First-principles data

Crystal & Symmetry & Case & Method & Remark & Volume [Å³/atom] & observed \\
\hline
Nb3Sb & Pm-3n & -1% uniaxial strain along [001] & PET-OMat-S (machine-learned potential) & - & 18.8 & unstrained Nb3Sb (Pm-3n): volume 18.24 Å³/atom (diffraction) \\
Au$_5$Zn$_4$Ge & #123 & - & PET-OMat-S (machine-learned potential) & doubtful: it relaxed to a cell whose proportions differ from the given one's by over 8% & 16.8 & - \\
TiSi$_3$NbC$_5$ & #156 & under uniaxial strain of +1% in the [0001] direction & GAM & - & 11.7 & - \\
Cs2AuBi & Cmcm & +1.5% biaxial strain in the (100) plane & hybrid DFT (HSE06) & - & 46.4 & - \\
AgAu$_2$CoIn$_2$ & #156 & - & DFT (r2SCAN) & - & 17.4 & - \\
Pd7Al & I4/mmm & - & EAM (force field) & - & 14.9 & - \\
AlSb & #166 & - & TPSS & - & 22.5 & AlSb (F-43m): volume 28.86 Å³/atom (diffraction) \\
Ti$_3$Co$_4$Rh & #166 & - & rMS-RPBEl & - & 12.6 & - \\
C$_8$H$_{12}$Cl$_4$N$_4$O$_2$V$_2$ & #2 & under 0.5 GPa pressure & HSE06+D3 & - & 12.8 & C8H12Cl4N4O2V2 (P-1) at ambient pressure: volume 13.76 Å³/atom (120 K, diffraction) \\
Co$_2$AuSn$_4$ & #166 & under 10 GPa pressure & PET-OMat-S (machine-learned potential) & - & 18.3 & - \\
Nb3W5 & Im-3m & -1.2% biaxial strain in the (001) plane & DFT-PBEsol & - & 16.0 & - \\
CuGeF6 & P-1 & - & DFT (r2SCAN) & - & 11.6 & - \\
Zr$_3$S$_2$Te$_2$Se$_2$ & #1 & P1 chemical order, 60% hetero-pairs & r2SCAN+D3(BJ) & - & 27.0 & - \\
CuCr$_5$Se$_8$ & #216 & -1.2% biaxial strain parallel to (001) & MACE-MPA-0 (machine-learned potential) & - & 20.8 & - \\
TaSi$_2$ & #62 & - & DFT (r2SCAN) & - & 15.2 & TaSi2 (P6422): volume 14.47 Å³/atom (diffraction) \\
Sc$_2$Fe$_3$CoSi$_4$ & #28 & - & DFT-PBE & - & 13.1 & - \\